First-principles data

At the r2SCAN+rVV10 level, TiS2 [R-3m] shows an average volume per atom of 21.2 Å^3/atom. Experimentally, TiS2 (C2/m) has a volume of 39.12 Å³/atom (diffraction).